First-principles data

LuFeB3C (space group Pbam) by DFT (PBE) -> lattice parameter along the a axis 5.699 angstrom, b-axis lattice constant 10.87 angstrom, c lattice constant 3.393 angstrom
GeSi$_{2}$O$_{6}$ (space group C222) by DFT (r2SCAN) -> lattice parameter along the a axis 5.119 angstrom, b-axis lattice constant 9.025 angstrom, c lattice constant 5.658 angstrom, ρ$_{calc}$ 2.856 g/cm^3, ⟨d$_{NN}$⟩ 1.623 angstrom
CaMn2SbBi (space group P3m1), -0.8% uniaxial strain along [11-20] by DFT-LDA -> lattice parameter along the a axis 4.239 angstrom, c lattice constant 7.538 angstrom, ρ$_{calc}$ 6.842 g/cm^3, ⟨d$_{NN}$⟩ 2.660 angstrom, shortest Ca–X distance (X in the first shell) 3.082 angstrom, longest Ca–neighbour distance in the first coordination sphere 3.154 angstrom
Rb$_{2}$NaFe$_{2}$F$_{7}$ (space group I4/mmm) by PBE+U -> lattice parameter along the a axis 4.240 angstrom, c lattice constant 21.74 angstrom
Ti3VWC5 (space group R3m) by DFT (r2SCAN) -> lattice parameter along the a axis 3.036 angstrom, c lattice constant 37.35 angstrom, ρ$_{calc}$ 7.328 g/cm^3, ⟨d$_{NN}$⟩ 2.140 angstrom
ErCoSi (space group Pnma) by DFT (PBE) -> lattice parameter along the a axis 6.795 angstrom, b-axis lattice constant 4.148 angstrom, c lattice constant 6.935 angstrom
PtPd$_{2}$NiSi$_{4}$ (space group Pm), under biaxial strain of -1.5% in the (001) plane by DFT (PBEsol) -> lattice parameter along the a axis 5.351 angstrom, b-axis lattice constant 3.424 angstrom, c lattice constant 6.024 angstrom, ρ$_{calc}$ 8.711 g/cm^3, ⟨d$_{NN}$⟩ 2.368 angstrom, shortest Si–X distance (X in the first shell) 2.339 angstrom
WSiC$_{2}$ (space group P3m1), under biaxial strain of -1% in the (0001) plane by DFT (PBE) -> lattice parameter along the a axis 3.073 angstrom, c lattice constant 11.23 angstrom, ρ$_{calc}$ 8.533 g/cm^3, ⟨d$_{NN}$⟩ 1.928 angstrom, shortest Si–X distance (X in the first shell) 1.875 angstrom, longest Si–neighbour distance in the first coordination sphere 1.931 angstrom
Sr$_{3}$Nb$_{2}$S$_{7}$ (space group C2/m), under 2 GPa pressure by DFT (PBEsol) -> lattice parameter along the a axis 6.689 angstrom, b-axis lattice constant 6.685 angstrom, c lattice constant 12.48 angstrom, ρ$_{calc}$ 4.157 g/cm^3, ⟨d$_{NN}$⟩ 2.540 angstrom, shortest S–X distance (X in the first shell) 2.364 angstrom
Rb$_{6}$TiVO$_{7}$ (space group Pc) by PBE+U -> lattice parameter along the a axis 6.947 angstrom, b-axis lattice constant 9.657 angstrom, c lattice constant 11.88 angstrom, angle β between the conventional lattice vectors a and c 124.0 deg
MnFe$_{4}$Pt$_{2}$Ni$_{3}$ (space group Pm), +0.5% strain applied along the [010] axis by DFT (PBE) -> lattice parameter along the a axis 6.352 angstrom, b-axis lattice constant 2.679 angstrom, c lattice constant 7.699 angstrom, ρ$_{calc}$ 11.06 g/cm^3, ⟨d$_{NN}$⟩ 2.526 angstrom, shortest Ni–X distance (X in the first shell) 2.519 angstrom
cubic Y$_{2}$O$_{3}$ by DFT (PBEsol) -> lattice parameter along the a axis 10.54 angstrom, ρ$_{calc}$ 5.117 g/cm^3, ⟨d$_{NN}$⟩ 2.241 angstrom, shortest Y–X distance (X in the first shell) 2.238 angstrom, longest Y–neighbour distance in the first coordination sphere 2.318 angstrom; vs experiment: a = 10.604 Å (cubic, X-ray diffraction), density 5.03 g/cm³ (cubic, X-ray density)
Rb6ClBr5 (space group C2/m), -1% biaxial strain in the (100) plane by DFT (r2SCAN) -> lattice parameter along the a axis 11.68 angstrom, b-axis lattice constant 8.115 angstrom, c lattice constant 9.063 angstrom, ρ$_{calc}$ 3.863 g/cm^3, ⟨d$_{NN}$⟩ 3.487 angstrom, shortest Rb–X distance (X in the first shell) 3.461 angstrom
Cd$_{4}$Hg$_{2}$SeTe$_{5}$ (space group P3m1), under biaxial strain of +2.4% in the (0001) plane by DFT (PBEsol) -> lattice parameter along the a axis 4.663 angstrom, c lattice constant 21.82 angstrom, ρ$_{calc}$ 6.336 g/cm^3, ⟨d$_{NN}$⟩ 2.792 angstrom, shortest Se–X distance (X in the first shell) 2.681 angstrom, longest Se–neighbour distance in the first coordination sphere 2.763 angstrom
chalcopyrite AgInS$_{2}$ (space group I$\bar{4}$2d), under biaxial strain of +1% in the (110) plane by DFT (PBEsol) -> lattice parameter along the a axis 5.798 angstrom, c lattice constant 11.44 angstrom, ρ$_{calc}$ 4.954 g/cm^3, ⟨d$_{NN}$⟩ 2.490 angstrom, shortest S–X distance (X in the first shell) 2.481 angstrom, longest S–neighbour distance in the first coordination sphere 2.518 angstrom; vs experiment: unstrained AgInS2 (chalcopyrite, I-42d): density 4.97 g/cm³; unstrained AgInS2 (chalcopyrite, L.T., I-42d): a = 5.828, c = 11.19 Å (298 K)
orthorhombic NiGe (space group Pnma) by DFT (PBE) -> lattice parameter along the a axis 5.407 angstrom, b-axis lattice constant 3.477 angstrom, c lattice constant 5.828 angstrom, ρ$_{calc}$ 7.962 g/cm^3, ⟨d$_{NN}$⟩ 2.353 angstrom, shortest Ni–X distance (X in the first shell) 2.353 angstrom; vs experiment: a = 5.4, b = 3.45, c = 5.85 Å (powder, X-ray diffraction, on the paper's own axes)
Cs-I, under biaxial strain of +1.5% in the (111) plane by DFT (PBEsol) -> lattice parameter along the a axis 6.037 angstrom, ρ$_{calc}$ 2.007 g/cm^3, ⟨d$_{NN}$⟩ 5.126 angstrom, shortest Cs–X distance (X in the first shell) 5.126 angstrom, longest Cs–neighbour distance in the first coordination sphere 5.263 angstrom, perpendicular strain ε$_{⊥}$ along the (111) normal -1.458 %; vs experiment: unstrained Cs (Im-3m): density 1.873 g/cm³ (at STP); unstrained Cs (bcc, Im-3m): a = 6.16 Å (293 K)
In4TeSeS2 (space group P3m1, No. 156), -1.5% biaxial strain parallel to (0001) by PBE+D3(BJ) -> lattice parameter along the a axis 3.976 angstrom, c lattice constant 16.73 angstrom, ρ$_{calc}$ 5.293 g/cm^3, ⟨d$_{NN}$⟩ 2.638 angstrom, shortest S–X distance (X in the first shell) 2.561 angstrom, longest S–neighbour distance in the first coordination sphere 2.563 angstrom
enargite (Cu$_{3}$AsS$_{4}$) by DFT (PBEsol) -> lattice parameter along the a axis 7.333 angstrom, b-axis lattice constant 6.363 angstrom, c lattice constant 6.088 angstrom, ρ$_{calc}$ 4.605 g/cm^3, ⟨d$_{NN}$⟩ 2.248 angstrom, shortest Cu–X distance (X in the first shell) 2.244 angstrom; vs experiment: a = 7.413, b = 6.44, c = 6.158 Å (diffraction, on the paper's own axes), density 4.45 g/cm³ (enargite)
LiLaTi$_{2}$O$_{6}$ (space group I$\bar{4}$2m), under 4.5 GPa pressure by DFT (PBE) -> lattice parameter along the a axis 5.373 angstrom, c lattice constant 7.764 angstrom, ρ$_{calc}$ 5.003 g/cm^3, ⟨d$_{NN}$⟩ 2.042 angstrom, shortest Li–X distance (X in the first shell) 2.369 angstrom, longest Li–neighbour distance in the first coordination sphere 2.686 angstrom
TaWS$_{4}$ (space group P$\bar{6}$m2), under biaxial strain of -1.5% in the (0001) plane by r2SCAN+D3(BJ) -> lattice parameter along the a axis 3.197 angstrom, c lattice constant 12.34 angstrom, ρ$_{calc}$ 7.495 g/cm^3, ⟨d$_{NN}$⟩ 2.424 angstrom, shortest S–X distance (X in the first shell) 2.410 angstrom, longest S–neighbour distance in the first coordination sphere 2.438 angstrom
TaMoS$_{2}$Te$_{2}$ (space group P3m1), under biaxial strain of +1.6% in the (0001) plane by PBE+D3(BJ) -> lattice parameter along the a axis 3.445 angstrom, c lattice constant 12.66 angstrom, ρ$_{calc}$ 7.611 g/cm^3, ⟨d$_{NN}$⟩ 2.556 angstrom, shortest Mo–X distance (X in the first shell) 2.443 angstrom, longest Mo–neighbour distance in the first coordination sphere 2.729 angstrom
Nb$_{4}$CN$_{3}$ (space group Cmmm) by DFT (r2SCAN) -> lattice parameter along the a axis 6.279 angstrom, b-axis lattice constant 8.869 angstrom, c lattice constant 3.135 angstrom, ρ$_{calc}$ 8.097 g/cm^3, ⟨d$_{NN}$⟩ 2.182 angstrom, shortest Nb–X distance (X in the first shell) 2.138 angstrom
HfOsSi (space group P$\bar{6}$2m), -2.4% strain applied along the [11$\bar{2}$0] axis by DFT (r2SCAN) -> lattice parameter along the a axis 6.580 angstrom, c lattice constant 3.761 angstrom, ρ$_{calc}$ 14.22 g/cm^3, ⟨d$_{NN}$⟩ 2.556 angstrom, shortest Si–X distance (X in the first shell) 2.461 angstrom, longest Si–neighbour distance in the first coordination sphere 2.747 angstrom
NaLiBa6N2 (space group P-6m2) by DFT (PBEsol) -> lattice parameter along the a axis 8.256 angstrom, c lattice constant 6.843 angstrom, ρ$_{calc}$ 3.625 g/cm^3, ⟨d$_{NN}$⟩ 2.991 angstrom, shortest Na–X distance (X in the first shell) 4.138 angstrom, longest Na–neighbour distance in the first coordination sphere 4.345 angstrom
NbVO4 (space group I41md) by DFT (PBEsol) -> lattice parameter along the a axis 6.625 angstrom, c lattice constant 5.887 angstrom, ρ$_{calc}$ 5.343 g/cm^3, ⟨d$_{NN}$⟩ 1.948 angstrom, shortest V–X distance (X in the first shell) 1.950 angstrom, longest V–neighbour distance in the first coordination sphere 2.009 angstrom
TaWCN (space group Pmm2) by DFT (PBE) -> lattice parameter along the a axis 2.869 angstrom, b-axis lattice constant 2.952 angstrom, c lattice constant 5.094 angstrom, ρ$_{calc}$ 15.04 g/cm^3, ⟨d$_{NN}$⟩ 2.204 angstrom
Ti$_{2}$PdNiSi$_{4}$ (space group Pm), under 3 GPa pressure by DFT (PBEsol) -> lattice parameter along the a axis 4.708 angstrom, b-axis lattice constant 3.692 angstrom, c lattice constant 6.245 angstrom, ρ$_{calc}$ 5.713 g/cm^3, ⟨d$_{NN}$⟩ 2.392 angstrom
Fe$_{2}$Pt$_{3}$Ni$_{3}$ (space group P4mm), +1% strain applied along the [001] axis by DFT (PBEsol) -> lattice parameter along the a axis 3.726 angstrom, c lattice constant 7.264 angstrom, ρ$_{calc}$ 14.37 g/cm^3, ⟨d$_{NN}$⟩ 2.527 angstrom, shortest Fe–X distance (X in the first shell) 2.462 angstrom, longest Fe–neighbour distance in the first coordination sphere 2.757 angstrom
Hf$_{2}$Ni$_{3}$Si$_{4}$ (space group Cmce) by DFT (PBE) -> lattice parameter along the a axis 5.183 angstrom, b-axis lattice constant 13.66 angstrom, c lattice constant 6.873 angstrom
MgCdZn2Se4 (space group Pm) by DFT (PBE) -> lattice parameter along the a axis 6.878 angstrom, b-axis lattice constant 4.177 angstrom, c lattice constant 7.221 angstrom, ρ$_{calc}$ 4.670 g/cm^3, ⟨d$_{NN}$⟩ 2.524 angstrom, angle β between the conventional lattice vectors a and c 90.03 deg
Rb$_{4}$SrMn$_{3}$F$_{12}$ (space group R$\bar{3}$m) by PBE+U -> lattice parameter along the a axis 6.339 angstrom, c lattice constant 32.61 angstrom